## orthorhombic Be₂Ir₂Pr (space group Fddd)
r²SCAN results
remark: 4f levels left out
calculated VBM–CBM gap: 0.00 eV

## DyWB4 (space group Pbam)
r²SCAN results
remark: 4f levels left out
calculated VBM–CBM gap: 0.26 eV

## rhombohedral P₂Pd₆Pt₉ (space group R3̄)
r²SCAN results
calculated VBM–CBM gap: 0.00 eV

## orthorhombic GaLiO₄Rb₄ (space group I222)
HSE results
calculated VBM–CBM gap: 4.29 eV

## orthorhombic H₄Mg₂Ni (space group Fddd)
r²SCAN results
calculated VBM–CBM gap: 0.07 eV
experimental value: H4Mg2Ni (low-temperature monoclinic, C2/c): band gap = 1.68 eV (powder, resistivity and reflection)

## tetragonal CaCl₄Rb₂ (space group I4/mmm)
r2SCAN+rVV10 results
calculated VBM–CBM gap: 5.53 eV

## cubic CdI₆MgRb₂ (space group Fm3̄m)
an optimally tuned hybrid with spin-orbit coupling results
calculated VBM–CBM gap: 2.28 eV

## orthorhombic PVZr (space group Pnma)
r²SCAN results
calculated VBM–CBM gap: 0.00 eV

## tetragonal CuHgI₄Tl (space group I4̄)
HSE results
calculated VBM–CBM gap: 2.33 eV

## rhombohedral ordered In₀.₅Ga₀.₅Te (space group R3m)
HSE results
calculated VBM–CBM gap: 0.61 eV

## rhombohedral F₂HLi (space group R3̄m)
DD-r2SCANH results
calculated VBM–CBM gap: 14.94 eV

## tetragonal BaH₂N₂Ra (space group P4mm)
r²SCAN results
calculated VBM–CBM gap: 1.67 eV

## hexagonal BHRu₂ (space group P6₃/mmc)
GGA-PBEsol results
calculated VBM–CBM gap: 0.00 eV

## NaZrS2 (space group P-3m1)
r²SCAN results
calculated VBM–CBM gap: 0.00 eV

## rhombohedral AsGe (space group R3m)
HSE results
calculated VBM–CBM gap: 0.00 eV
experimental value: AsGe (monoclinic layered, C2/m): band gap = 0.8 eV (single crystal, 77 K, scanning tunnelling spectroscopy)

## Li3PbI5 (space group Cm)
HSE results
calculated VBM–CBM gap: 2.74 eV

## LiYCSe (space group C2/m)
r2SCAN+rVV10 results
calculated VBM–CBM gap: 0.00 eV

## orthopyroxene GeMgO₃
HSE results
calculated VBM–CBM gap: 4.99 eV
experimental value: optical gap = 5.68 eV (polycrystal, 295 K, diffuse reflectance)

## rhombohedral KMg₂P₃Zn₂ (space group R3̄m)
GGA-PBEsol results
calculated VBM–CBM gap: 0.96 eV

## rhombohedral F₆GeTi (space group R3̄)
HSE results
calculated VBM–CBM gap: 3.86 eV

## hexagonal GaO₃Tl (space group P6₃/mmc)
r²SCAN results
calculated VBM–CBM gap: 0.77 eV

## tetragonal SeSnTh (space group P4/nmm)
r²SCAN results
calculated VBM–CBM gap: 0.00 eV

## tetragonal MoNa₂Se₄ (space group I4̄2m)
HSE results
calculated VBM–CBM gap: 1.10 eV

## rhombohedral CI₂Y₂ (space group R3̄m)
r2SCAN+rVV10 results
calculated VBM–CBM gap: 0.78 eV